crystal  space group  case  method  remark  result  experimental value
Ca2TiSnO6  No. 225  -  SevenNet-0 (machine-learned potential)  -  lowest optical phonon at the zone centre (negative if imaginary) -217.6 cm⁻¹  -
Ba3Mg2Cu2Bi4  No. 164  +2% biaxial strain in (0001), no Poisson relaxation  B1WC  doubtful: the run may have ended in a false, metastable or unconverged electronic or spin state  calculated band gap 0.3 eV  -
Cd3Mg2Se5  No. 44  -  SevenNet-0+D3(BJ) (machine-learned potential)  -  shear modulus (Hill average) 14.04 GPa; Young's modulus (Hill average) 38.46 GPa; Poisson's ratio (Hill average) 0.370; longitudinal speed of sound in a polycrystal 3.803 km/s; transverse speed of sound in a polycrystal 1.728 km/s; elastic Debye temperature 192.0 K  -
Zn2Ge2As3P  C2  -  MACE-MPA-0 (machine-learned potential)  -  lowest optical phonon at the zone centre (negative if imaginary) 75.32 cm⁻¹  -
V2Ga3  No. 2  -  PET-MAD-S 1.6 (machine-learned potential)  -  bulk modulus 122 GPa  -
Pb5MgSeTe5  P3m1  -  TASK  -  hole mass (harmonic mean over directions) 0.157 m_e  -
ZrSi2  No. 63  uniaxial strain ∥ [100]: +2.25%, transverse dimensions constant  r²SCAN  -  mean distance to the nearest neighbour 2.592 Å; shortest distance from Zr to its first shell of neighbours 2.749 Å; longest distance from Zr to its first shell of neighbours 3.011 Å  -
MnNi6Ga  No. 187  -  r²SCAN  -  calculated band gap 0.0 eV  -
C6H4N2O  No. 14  under 1 GPa  HSE06+D3  -  calculated band gap 3.5 eV  -
HfVSn3S10  No. 156  -  rev-vdW-DF2  -  energy of formation -0.8 eV/atom  -
SrCaZnS3  Cmcm  on the lattice of BaCaZnS3  r²SCAN  -  mean distance to the nearest neighbour 2.566 Å; mean distance from the Sr site to its 6 nearest neighbours 3.145 Å  -
CSe2  Pbcn  -  LDA  -  calculated smallest direct gap 1.704 eV  -
L10 FePd  P4/mmm  spins parallel  LDA (VWN)  -  density of states within about 0.4 eV of the Fermi level 0.791 states/eV per atom; spin polarisation near the Fermi level -55.63 %; largest spin moment on one atom 2.861 μB  FePd (P4/mmm): ordered moment = 3.01 μB (for Fe, extrapolated from room temperature to 0 K, by neutron diffraction)
LaAlHfO5  No. 15  -  MACE-MPA-0 (machine-learned potential)  -  energy of formation -3.4 eV/atom  -
Pt5NiPdSi2  No. 119  +0.5% equibiaxial strain in (001)  rMS-RPBEl  -  density of states within about 0.2 eV of the Fermi level 0.678 states/eV per atom  -
monoclinic tetrathiafulvalene (C6H4S4)  -  under 1 GPa  r²SCAN+D3(BJ)  -  lattice constant a 7.148 Å; lattice constant b 3.780 Å; lattice constant c 13.41 Å; density 1.908 g/cm³; mean distance to the nearest neighbour 1.306 Å; shortest distance from C to its first shell of neighbours 1.079 Å  C6H4S4 (P21/c): a = 7.364, b = 4.023, c = 13.922 Å (295 K, X-ray diffraction, on the paper's own axes)
In5C3P  No. 186  -  PBEsol  -  energy of formation 0.8 eV/atom  -
Ru3Pt2Ag  Cm  -  SevenNet-0 (machine-learned potential)  -  energy of formation 0.2 eV/atom  -
CaMg2P2  I4/mmm  -  r²SCAN  -  hole mass (harmonic mean over directions) 0.452 m_e  -
Ag2CuPS4  No. 39  -  MACE-MPA-0 (machine-learned potential)  -  transverse speed of sound in a polycrystal 1.947 km/s; elastic Debye temperature 238.7 K  -
KHgF3  Pm-3m  -  TPSS  -  energy of formation -1.9 eV/atom  -
SrTl2MoWO8  No. 160  -  HSE06  -  density 6.346 g/cm³; mean distance to the nearest neighbour 1.960 Å; lattice constant a 6.146 Å; lattice constant c 21.70 Å; mean distance from the Sr site to its 6 nearest neighbours 2.612 Å  -
In4Al3P6Sb  No. 160  -  PBEsol  -  volume 24 Å³/atom  -
CrO  P42/mmc  -0.8% biaxial strain in the (001) plane  HSE06  -  largest spin moment on one atom 3.407 μB  -